First-principles data

crystal  symmetry  system  method  remark  result  experiment
Bi₃LaO₁₂Sc₄  P1  -  r2SCAN  -  bulk modulus 110 GPa  -
In₂PdZr  P4/mmm  -  PBEsol  -  electrical resistivity at 300 K 14 μΩ cm  -
wurtzite SeZn  -  -  HISS  -  computed energy band gap 2.9 eV  band gap = 2.8 eV (wurtzite)
Cu₂Ta  I4/mmm  -  PBEsol  doubtful  ab-plane electron-phonon resistivity at room temperature 14.90 μΩ cm; electron-phonon coupling parameter 0.809; 300 K electron mean free path 3.944 nm  -
AuKRbSb  P2₁/m  -  BEEF-vdW  without LO-TO splitting  maximum zone-center phonon frequency (no LO-TO splitting) 157 cm⁻¹  -
AgNbNi₄  F4̄3m  -  optPBE-vdW  -  N(E) within ~0.2 eV of E_F 0.716 states/eV per atom; G_VRH 84.91 GPa; Hill-averaged Young's modulus 221.1 GPa; c11 279.3 GPa; c12 139.9 GPa; c44 96.90 GPa  -
ordered Zr₀.₅Ti₀.₅Zn₅  C2/m  -  PBEsol  -  mean atomic volume 15 Å³ per atom  -
MgS  F4̄3m  -  HSE06  -  mean atomic volume 23 Å³ per atom  MgS (Fm-3m): volume = 17.61 Å³/atom (diffraction)
CsH₆KRbRh  P3m1  -  r2SCAN+D3(BJ)-ATM+SOC  -  conduction-band effective mass 0.64 m0  -
Na2SnCl5F  Cm  -  r2SCAN  -  ⟨d_NN⟩ for F 2.032 Å; ⟨d_NN⟩ for Cl 2.442 Å  -
AuPd₄  C2/m  -  LDA  -  mean atomic volume 15 Å³ per atom  -
rock-salt TaC  Fm-3m  -0.5% biaxial strain in the (110) plane  MS-PBEl  -  N(E) within ~0.2 eV of E_F 0.300 states/eV per atom; avg. Fermi velocity v_F 9.874 10⁵ m/s; elastic strain energy 1.124 meV atom⁻¹; ⟨σ_∥⟩ (tension positive) -3.292 GPa  -
C₄NbTa₂Ti  P4/mmm  -  BLYP  doubtful: it includes the strain energy of another functional's geometry  ΔE_f -0.8 eV per atom  -
Ag₂AuCaY₂  I4mm  -  HSE06  -  ΔE_f -0.5 eV per atom  -
Si₂VW₂  P4/mbm  -  r2SCAN  -  electrical resistivity at 300 K 87 μΩ cm  -
Al₂MgSe₄  I4̄2m  -  QSGW  -  computed direct gap E_g,dir 4.128 eV  -
Mo2Sn3Pb  Fmm2  -  PBEsol  -  ΔE_f 0.1 eV per atom  -
SrCaNBr  R-3m  -  revTPSS  -  computed energy band gap 2.1 eV  -
Cu₂FeGaTe₄  I4̄  -  LDA  -  ΔE_f 0.0 eV per atom  -
BrH₂I₃Tl₂  Fmm2  +0.5% isotropic strain within the (001) plane  PET-MAD-S 1.6 (machine-learned potential)  -  mean atomic volume 33 Å³ per atom  -
AgCuHgGeS4  I-4  -  r2SCAN  -  frequency of the lowest Γ-point optical mode (negative values denote imaginary frequencies) 31.44 cm⁻¹; κ_lat ⊥ c at room temperature 1.117 W/m·K  -
AsBr₄Sb₃Te₄  Cm  using the Te₄Sb₃AsI₄ cell parameters  PET-MAD-S 1.6+D3(BJ) (machine-learned potential)  -  frequency of the lowest Γ-point optical mode (negative values denote imaginary frequencies) 26.68 cm⁻¹  -
AgF₂K  P6₃/mmc  -3% isotropic strain within the (112̄0) plane  r2SCAN+D3(BJ)  -  frequency of the lowest Γ-point optical mode (negative values denote imaginary frequencies) 35.31 cm⁻¹; orientationally averaged electronic relative permittivity ε_r,∞ 2.595; static refractive index n(0) averaged over directions 1.611  -
ordered PbS₀.₂₅Se₀.₂₅Te₀.₅  Pm  -  rVV10  -  frequency of the lowest Γ-point optical mode (negative values denote imaginary frequencies) 20.62 cm⁻¹  -
C₂KPdRb  P3m1  -  PBEsol  without LO-TO splitting  maximum zone-center phonon frequency (no LO-TO splitting) 1825 cm⁻¹  C2KPdRb (alloy, P-3m1): highest zone-centre phonon = 1842 cm⁻¹ (Raman)
BaGa4Si3  P4/mmm  -  PET-OMat-S (machine-learned potential)  -  G_VRH 23.83 GPa; Hill-averaged Young's modulus 62.14 GPa; c11 77.55 GPa; c12 47.45 GPa; c13 30.50 GPa; c33 103.7 GPa  -
CdCoMg₂Zn₂  C2/m  -  r2SCAN+SOC  -  net magnetic moment μ 0.2 μ_B/atom  -
Ga₂PoS₄  I4/m  -  r2SCAN+D3(BJ)  without LO-TO splitting  maximum zone-center phonon frequency (no LO-TO splitting) 407 cm⁻¹  -
Cd₃Hg₃Se₅Te  P3m1  -  PBEsol  -  mean atomic volume 29 Å³ per atom  -
CdMgS₃Zn  R3m  -  PBEsol  -  mean atomic volume 22 Å³ per atom  -
Ag₂F₆Zr  P3̄1m  -  B1WC  -  computed direct gap E_g,dir 4.143 eV  -
GdNaSe₂  R3̄m  -2.4% isotropic strain within the (0001) plane  PBEsol0  -  frequency of the lowest Γ-point optical mode (negative values denote imaginary frequencies) 114.5 cm⁻¹  -